formula	symmetry	case	method	remark	result	experiment
ordered Ge0.875Si0.125	No. 8	uniaxial [100] strain of +0.75%	r²SCAN	-	maximum first-shell Si–neighbour separation r_max 2.420 Å; average transverse strain -0.119 %	-
NaBrF2	R-3m	-	HSE06	-	calculated direct gap E_g,dir 3.142 eV	-
AgC2KN2	No. 166	uniaxial [1-100] strain of -1%	HSE06+BSE	-	binding energy of the lowest zero-momentum exciton 1.640 eV; energy of the first bright exciton 3.102 eV; refractive index at λ = 589 nm from the Bethe–Salpeter equation 1.814	unstrained AgC2KN2 (P-31c): refractive index 1.63 (at 589 nm, along c, 298 K)
CuPd2Sn	No. 123	at 6 gigapascals	SevenNet-l3i5 (machine-learned potential)	-	cell volume per atom 15 Å3/atom	-
Ba3Bi2Li2NaSb	No. 8	-	PBEsol	-	m_e* 0.27 m_e	-
Ge2Te7Ti2	No. 12	-	PBEsol	-	electronic DOS in a window of about ±0.4 eV centered on the Fermi energy 0.569 states/eV per atom	-
AlCo2Ga2	No. 164	-	PBEsol	-	lowest optical-branch frequency at the BZ center (negative for an imaginary mode) 150.5 1/cm	-
BaZrSe3 (barium zirconium selenide)	No. 140	-	HSE06	doubtful: two programs disagree under PBEsol	Debye temperature from elastic constants 241.7 K	-
CaCdO4Zn2	No. 156	-	MACE-MPA-0 (machine-learned potential)	-	cell volume per atom 15 Å3/atom	-
Al4PtRh3	No. 47	-	SevenNet-0 (machine-learned potential)	doubtful: it relaxed to a cell whose proportions differ from the given one's by over 8%	bulk elastic modulus 198 GPa	-
CoGeMn	No. 189	-	r²SCAN	doubtful: it relaxed to a cell whose proportions differ from the given one's by over 8%	electronic DOS in a window of about ±0.2 eV centered on the Fermi energy 0.260 states/eV per atom; spin polarization near the Fermi level 38.75 %; isotropic shear modulus μ (Hill approximation) 57.58 GPa; isotropic Young's modulus in the Voigt–Reuss–Hill (VRH) scheme 151.9 GPa; elastic stiffness coefficient c11 228.2 GPa; elastic stiffness coefficient c12 92.73 GPa	-
Al4Ni	No. 87	-	LDA	-	electronic DOS in a window of about ±0.2 eV centered on the Fermi energy 0.405 states/eV per atom	-
C10H4F3NO2S	No. 14	at 6 gigapascals	rVV10	-	cell volume per atom 9 Å3/atom	C10H4F3NO2S (P21/c) at ambient pressure: volume 11.35 Å³/atom (120 K, diffraction)
As2Bi3SbY6	No. 12	uniaxial [100] strain of -4.5%	SCAN	-	electronic DOS in a window of about ±0.4 eV centered on the Fermi energy 0.145 states/eV per atom	-
Li2SeTeTl2	No. 99	-	r²SCAN	doubtful: two programs disagree under PBEsol	hole conductivity effective mass (directional harmonic mean) 0.767 m_e	-
Al2Mg6Sr	No. 123	+1.5% isotropic strain within the (001) plane	HSE06	doubtful	electronic DOS in a window of about ±0.2 eV centered on the Fermi energy 0.293 states/eV per atom	-
hR24-tungsten triboride	No. 166	-	SCAN+rVV10	-	ΔH_f -0.2 eV per atom	-
NbPd7	No. 225	at 3 gigapascals	optB86b-vdW	-	electronic DOS in a window of about ±0.2 eV centered on the Fermi energy 0.817 states/eV per atom	-
STe2Zn3	No. 21	-2.25% isotropic strain within the (001) plane	r²SCAN	-	calculated band gap 0.8 eV	-
As2F2O6Ti	No. 164	fixed TiP2O6F2 cell	GW (G₀W₀@r2SCAN)	-	calculated direct gap E_g,dir 5.196 eV	-
Hf5N8Sc2Zr	No. 139	-2% isotropic strain within the (110) plane	r²SCAN	-	unit-cell edge length a 6.350 Å; unit cell dimension c 8.851 Å; volumetric mass density 11.04 g/cc; mean distance to the closest neighbouring atom 2.205 Å; minimum distance from Sc to its nearest neighbors 2.213 Å; maximum first-shell Sc–neighbour separation r_max 2.277 Å	-
Ba2Bi2O7	No. 12	-	MS2	-	photon energy at which the absorption coefficient reaches 10 μm⁻¹ 2.102 eV; R at 589 nm 21.92 %; refractive index at a wavelength of 589 nm 2.664; 589 nm extinction coefficient 0.472; refractive index at a wavelength of 193 nm 1.836; 193 nm extinction coefficient 0.336	-
wurtzite cadmium monoxide	No. 186	Cmc21 symmetry before relaxation	SevenNet-l3i5 (machine-learned potential)	-	isotropic shear modulus μ (Hill approximation) 19.80 GPa; isotropic Young's modulus in the Voigt–Reuss–Hill (VRH) scheme 55.66 GPa; elastic stiffness coefficient c11 131.9 GPa; elastic stiffness coefficient c12 91.86 GPa; elastic stiffness coefficient c13 83.40 GPa; elastic stiffness coefficient c33 113.0 GPa	-
Na2O (sodium monoxide)	No. 194	-	MACE-MPA-0 (machine-learned potential)	doubtful: it relaxed to a cell whose proportions differ from the given one's by over 8%	cell volume per atom 24 Å3/atom	Na2O (Fm-3m): volume 14.25 Å³/atom (diffraction)
2H-MoTe2	P63/mmc	+1.5% biaxial strain in the (11-20) plane, other dimensions held	LDA	-	calculated direct gap E_g,dir 1.053 eV	MoTe2 (P63/mmc): smallest direct gap 1.06 eV (roughly, as the A exciton's energy, at an unstated temperature, by spectroscopic ellipsometry, on exfoliated multilayer flakes)
CoNNbO	No. 129	-	PBEsol	-	cell volume per atom 9 Å3/atom	-
Ce2FeGe4	Amm2	-2% uniaxial strain along [100]	PBEsol	-	net magnetic moment μ 0.1 μB per atom	-
CrF6Na	No. 225	fixed NaMoF6 cell	PBEsol	-	net magnetic moment μ 0.1 μB per atom	-
Al5As5GaSb	No. 25	-	HSE06	-	calculated band gap 1.7 eV	-
GaS2Sb3Se2Te2	No. 8	-	rev-vdW-DF2	doubtful: the gap is so narrow that the bands may be crossed or inverted	calculated direct gap E_g,dir 0.475 eV	-
Al5Co2Ni2Ru	No. 99	-	PBEsol	-	volumetric mass density 6.584 g/cc; mean distance to the closest neighbouring atom 2.480 Å; unit-cell edge length a 2.911 Å; unit cell dimension c 14.02 Å; ⟨d_NN⟩ (Ru site, 14-fold coordination) 2.690 Å	-
BeSe2TeZn2	No. 156	+0.75% isotropic strain within the (10-10) plane	HSE06	-	calculated direct gap E_g,dir 1.575 eV; hole conductivity effective mass (directional harmonic mean) 0.339 m_e; energy difference ΔE with respect to the unstrained lattice 0.892 meV/atom; mean in-plane stress (negative in compression) 0.892 GPa	-